β-pyrochlore CsW2O6, +3% biaxial strain in (001), no Poisson relaxation by DFT-PBEsol (remark: doubtful: the average over energy may be far from the value at the Fermi level itself, and can even change the other way) => density of states within about 0.4 eV of the Fermi level 0.506 states/eV per atom
Ca3SSe2 [P-6m2], P-6m2 order with 19% unlike pairs by PET-MAD-S 1.6+D3(BJ) (machine-learned potential) => energy relative to the P-6m2 order with 38% unlike pairs -8.544 meV/atom
Ga2S3 [R-3c], +3.6% biaxial strain in the (0001) plane by DFT-PBE => lattice constant a 6.432 Å, lattice constant c 16.45 Å, density 3.984 g/cm³, mean distance to the nearest neighbour 2.471 Å, shortest distance from Ga to its first shell of neighbours 2.471 Å, longest distance from Ga to its first shell of neighbours 2.597 Å; vs lab value: unstrained Ga2S3 (α): density = 3.65 g/cm³
BeFeNi2 [P4/mmm, no. 123], biaxially strained by +1.5% in the (001) plane by optB88-vdW => density of states within about 0.2 eV of the Fermi level 0.548 states/eV per atom, spin polarisation near the Fermi level -23.40 %, largest spin moment on one atom 2.674 μB
HfTi7Si8 [Pmmm, no. 47] by PET-OMAD-S (machine-learned potential) => formation energy -0.6 eV/atom
GeIn2S2Te2 [I-4m2, no. 119] by DFT (LDA) (remark: doubtful) => density of states within about 0.2 eV of the Fermi level 0.315 states/eV per atom
SrCaHfZrO6 [F-43m] by TPSS => calculated smallest direct gap 3.629 eV
θ-Al2O3 [C2/m, no. 12], +2.4% uniaxial strain parallel to [001] by DFT (LDA) => calculated smallest direct gap 4.741 eV; vs lab value: unstrained Al2O3 (α, R-3c): band gap = 8.8 eV (direct)
Sn2GeSi3N8 [Pm, no. 6] by HSE06@PBE => calculated band gap 3.4 eV
trigonal Te, biaxially strained by +1% in the (0001) plane by DFT (r2SCAN) => calculated smallest direct gap 0.675 eV; vs lab value: unstrained Te (P3221): band gap = 0.33 eV
Sn2SSe, 2D sheet by DFT-PBEsol => mean distance to the nearest neighbour 2.626 Å, height between the outermost atoms 2.748 Å, lattice constant a 4.133 Å, lattice constant b 4.208 Å, mean distance from the Sn site to its 3 nearest neighbours 2.758 Å
Rb4MnCu3F12 [Amm2, no. 38] by PBE+U => largest spin moment on one atom 4.550 μB